DFT results

In<sub>2</sub>SeS (P3m1), P3m1 order with 33% unlike pairs by PBE+D3(BJ) → mass per unit volume 5.098 g/cc, average nearest-neighbor distance 2.598 Å, cell length a 3.958 Å, cell parameter along the c axis 32.71 Å
MgCd<sub>2</sub>CoO<sub>4</sub> (P3m1) by DFT (PBE) (remark: not the ground state) → mass per unit volume 5.385 g/cc, average nearest-neighbor distance 2.032 Å, cell length a 3.412 Å, cell parameter along the c axis 11.38 Å, mean Co-site bond distance (CN = 4) 2.015 Å
IrNiSi (F-43m) by DFT (PBEsol) → mass per unit volume 11.20 g/cc, average nearest-neighbor distance 2.377 Å, cell length a 5.489 Å, mean Ir-site bond distance (CN = 4) 2.377 Å
Ti3CrW2N6 (P-6) by DFT (PBEsol) → mass per unit volume 8.918 g/cc, average nearest-neighbor distance 1.992 Å, cell length a 5.003 Å, cell parameter along the c axis 5.560 Å, mean W-site bond distance (CN = 6) 2.086 Å
ZrWAlC (P-3m1), P3m1 order with 0% unlike pairs by r2SCAN meta-GGA → mass per unit volume 8.606 g/cc, average nearest-neighbor distance 2.348 Å
Pd<sub>2</sub>NiCd (Pmm2) by DFT-LDA → mass per unit volume 11.33 g/cc, average nearest-neighbor distance 2.654 Å, cell length a 2.765 Å, lattice constant b 4.367 Å, cell parameter along the c axis 4.658 Å, mean Cd-site bond distance (CN = 12) 2.719 Å
TiTaNbC<sub>3</sub> (P3m1) by r2SCAN meta-GGA → mass per unit volume 9.101 g/cc, average nearest-neighbor distance 2.207 Å, cell length a 3.137 Å, cell parameter along the c axis 7.660 Å, mean Ti-site bond distance (CN = 6) 2.198 Å
ZnMg (P4/mmm) by DFT (PBEsol) → mass per unit volume 4.318 g/cc, average nearest-neighbor distance 2.821 Å, cell length a 3.195 Å, cell parameter along the c axis 3.379 Å, mean Zn-site bond distance (CN = 14) 3.008 Å
Mn<sub>6</sub>GaAgN<sub>2</sub> (Fm-3m) by DFT-LDA → mass per unit volume 8.672 g/cc, average nearest-neighbor distance 2.011 Å, cell length a 7.429 Å, mean Ag-site bond distance (CN = 12) 2.626 Å
InGa2P3 (Cmc21) by DFT (PBEsol) → mass per unit volume 4.430 g/cc, average nearest-neighbor distance 2.384 Å, cell length a 11.80 Å, lattice constant b 6.817 Å, cell parameter along the c axis 6.468 Å, mean P-site bond distance (CN = 4) 2.418 Å
HfZr<sub>2</sub>RuN<sub>2</sub> (Amm2) by DFT (PBEsol) → mass per unit volume 9.482 g/cc, average nearest-neighbor distance 2.138 Å, cell length a 3.221 Å, lattice constant b 7.619 Å, cell parameter along the c axis 6.993 Å, mean Ru-site bond distance (CN = 3) 2.061 Å
Cr<sub>2</sub>BiBr<sub>2</sub>I (Pmm2) by rev-vdW-DF2 → mass per unit volume 6.087 g/cc, average nearest-neighbor distance 2.606 Å, cell length a 3.629 Å, lattice constant b 5.784 Å, cell parameter along the c axis 7.794 Å, mean Bi-site bond distance (CN = 2) 2.891 Å
SnZrTi<sub>2</sub>O<sub>8</sub> (Pmm2) by DFT (PBEsol) → mass per unit volume 5.721 g/cc, average nearest-neighbor distance 1.971 Å, cell length a 3.452 Å, lattice constant b 3.489 Å, cell parameter along the c axis 10.45 Å, mean Sn-site bond distance (CN = 4) 2.010 Å
cubic strontium tin oxide by DFT (PBE) → mass per unit volume 6.074 g/cc, average nearest-neighbor distance 2.226 Å, cell length a 4.112 Å, mean Sr-site bond distance (CN = 5) 2.907 Å; vs experiment: SrSnO3 (perovskite, Pnma): density 6.434 g/cm³ (from unit-cell volume)
Ni<sub>4</sub>In<sub>3</sub>Si<sub>3</sub> (Pm) by DFT (PBEsol) → mass per unit volume 7.400 g/cc, average nearest-neighbor distance 2.408 Å, cell length a 5.416 Å, lattice constant b 3.976 Å, cell parameter along the c axis 6.913 Å, conventional unit cell angle β 90.19 °
HfZrSe4 (Pmmn) by DFT (PBE) → mass per unit volume 6.734 g/cc, average nearest-neighbor distance 2.685 Å, cell length a 4.630 Å, lattice constant b 4.630 Å, cell parameter along the c axis 13.47 Å, mean Se-site bond distance (CN = 2) 2.686 Å
B<sub>4</sub>N<sub>3</sub>Sb (Imm2) by PBE+D3(BJ) → mass per unit volume 3.204 g/cc, average nearest-neighbor distance 1.493 Å, cell length a 2.650 Å, lattice constant b 12.90 Å, cell parameter along the c axis 6.277 Å, mean Sb-site bond distance (CN = 3) 2.310 Å
w-aluminium nitride by DFT (PBEsol) → mass per unit volume 3.253 g/cc, average nearest-neighbor distance 1.892 Å, cell length a 3.114 Å, cell parameter along the c axis 4.984 Å, mean Al-site bond distance (CN = 4) 1.895 Å; vs experiment: density 3.26 g/cm³ (point group 6mm), a = 3.111, c = 4.978 Å (wurtzite, 298 K)
HfZrSi<sub>4</sub> (F222) by DFT (PBE) → mass per unit volume 6.436 g/cc, average nearest-neighbor distance 2.651 Å, cell length a 5.086 Å, lattice constant b 8.663 Å, cell parameter along the c axis 8.948 Å, mean Zr-site bond distance (CN = 10) 2.829 Å
BaCaZr<sub>2</sub>O<sub>6</sub> (P4/mmm) by DFT (PBEsol) → mass per unit volume 5.316 g/cc, average nearest-neighbor distance 2.229 Å, cell length a 4.146 Å, cell parameter along the c axis 8.286 Å, mean Zr-site bond distance (CN = 6) 2.073 Å
AgMo3 (Pm-3m) by DFT (PBE) → mass per unit volume 10.31 g/cc, average nearest-neighbor distance 2.825 Å, cell length a 3.995 Å, mean Mo-site bond distance (CN = 12) 2.825 Å
Ga<sub>6</sub>NAs<sub>5</sub> (P3m1) by DFT (PBEsol) → mass per unit volume 5.379 g/cc, average nearest-neighbor distance 2.321 Å, cell length a 3.879 Å, cell parameter along the c axis 19.12 Å, mean N-site bond distance (CN = 4) 2.201 Å
TiMoN<sub>2</sub> (P-3m1) by DFT (PBE) → mass per unit volume 7.206 g/cc, average nearest-neighbor distance 2.148 Å
NaCl-type scandium monoantimonide by DFT (PBEsol) → mass per unit volume 5.661 g/cc, average nearest-neighbor distance 2.902 Å, cell length a 5.805 Å, mean Sb-site bond distance (CN = 6) 2.902 Å; vs experiment: a = 5.859 Å (diffraction)